Computed values

When HfZr2VN4 (P4mm) (+2% biaxial strain in the (001) plane) is calculated with PBE, the unit cell dimension a is 3.256 Å, the c lattice constant is 8.898 Å, the crystallographic density D_x is 8.239 g/cm³, the average nearest-neighbor distance ⟨d_NN⟩ is 2.171 Å, the distance from zirconium to the closest atom in its first coordination shell is 2.143 Å and the longest Zr bond length in the first coordination shell is 2.358 Å. When V2H (C2/m) (+3% biaxial strain in the (001) plane) is calculated with PBE, the unit cell dimension a is 4.576 Å, the lattice parameter b is 3.045 Å, the c lattice constant is 4.347 Å, the crystallographic density D_x is 5.690 g/cm³, the average nearest-neighbor distance ⟨d_NN⟩ is 1.799 Å and the distance from hydrogen to the closest atom in its first coordination shell is 1.799 Å. As measured, V2H (C2/m) has a = 4.457, b = 3.002, c = 4.476 Å (powder, 300 K, on the paper's own axes). When Be2MgZn2O5 (Cm) is calculated with PBEsol, the unit cell dimension a is 16.06 Å, the lattice parameter b is 2.984 Å, the c lattice constant is 4.138 Å, the crystallographic density D_x is 4.386 g/cm³, the average nearest-neighbor distance ⟨d_NN⟩ is 1.760 Å and the ∠(a, c) of the conventional cell is 104.9 °. When Ti2SiGe3 (C2) is calculated with r²SCAN, the unit cell dimension a is 4.976 Å, the lattice parameter b is 8.522 Å, the c lattice constant is 5.006 Å, the crystallographic density D_x is 6.156 g/cm³ and the average nearest-neighbor distance ⟨d_NN⟩ is 2.599 Å. When SnSiC2 (P3m1) (uniaxial strain ∥ [1-100]: +1.5%) is calculated with PBEsol, the unit cell dimension a is 3.355 Å, the c lattice constant is 16.38 Å, the crystallographic density D_x is 5.380 g/cm³, the average nearest-neighbor distance ⟨d_NN⟩ is 1.967 Å, the distance from tin to the closest atom in its first coordination shell is 2.100 Å and the longest Sn bond length in the first coordination shell is 2.200 Å. When Ru2IrNiSi8 (P2/m) (-1% biaxial strain parallel to (001)) is calculated with r²SCAN, the unit cell dimension a is 6.752 Å, the lattice parameter b is 3.873 Å, the c lattice constant is 7.014 Å, the crystallographic density D_x is 6.494 g/cm³, the average nearest-neighbor distance ⟨d_NN⟩ is 2.372 Å and the distance from silicon to the closest atom in its first coordination shell is 2.327 Å. We ran r²SCAN on Ta2Nb3N5 (C2/m) (at 4 gigapascals) and found that its unit cell dimension a is 10.38 Å, its lattice parameter b is 3.053 Å, its c lattice constant is 7.639 Å, its crystallographic density D_x is 11.09 g/cm³, its average nearest-neighbor distance ⟨d_NN⟩ is 2.149 Å and its distance from nitrogen to the closest atom in its first coordination shell is 2.073 Å. When CsMn2P2 (I4/mmm) (+0.8% biaxial strain in the (001) plane) is calculated with PBEsol, the unit cell dimension a is 3.787 Å, the c lattice constant is 14.40 Å, the crystallographic density D_x is 4.902 g/cm³, the average nearest-neighbor distance ⟨d_NN⟩ is 2.519 Å, the distance from manganese to the closest atom in its first coordination shell is 2.253 Å and the longest Mn bond length in the first coordination shell is 2.253 Å. When unstrained CsMn2P2 (I4/mmm) is measured, a = 4.074, c = 14.12 Å (10 K, X-ray powder diffraction). We ran PBEsol on CoNi3 (Cmmm) (+2% biaxial strain parallel to (001)) and found that its unit cell dimension a is 4.991 Å, its lattice parameter b is 7.099 Å, its c lattice constant is 2.411 Å, its crystallographic density D_x is 9.139 g/cm³, its average nearest-neighbor distance ⟨d_NN⟩ is 2.411 Å and its distance from cobalt to the closest atom in its first coordination shell is 2.411 Å. We ran PBEsol on a two-dimensional structure of HfPtS2Te2 (+1% in-plane uniaxial strain perpendicular to the shortest lattice vector) and found that its unit cell dimension a is 3.731 Å, its lattice parameter b is 6.184 Å, its average nearest-neighbor distance ⟨d_NN⟩ is 2.516 Å, its out-of-plane distance between the outermost atoms is 3.304 Å, its longest Te bond length in the first coordination shell is 2.872 Å and its transverse in-plane strain ε_trans is -0.082 %. When Li2NiMn3O8 (R-3m) is calculated with PBE (remark: not the ground state), the unit cell dimension a is 5.770 Å, the c lattice constant is 14.50 Å, the crystallographic density D_x is 4.354 g/cm³ and the average nearest-neighbor distance ⟨d_NN⟩ is 1.929 Å. We ran PBEsol on Pb2TiSnO6 (P4/mmm) (at 5 GPa) and found that its unit cell dimension a is 3.974 Å, its c lattice constant is 7.899 Å, its crystallographic density D_x is 9.013 g/cm³, its average nearest-neighbor distance ⟨d_NN⟩ is 2.114 Å, its distance from titanium to the closest atom in its first coordination shell is 1.902 Å and its longest Ti bond length in the first coordination shell is 1.987 Å.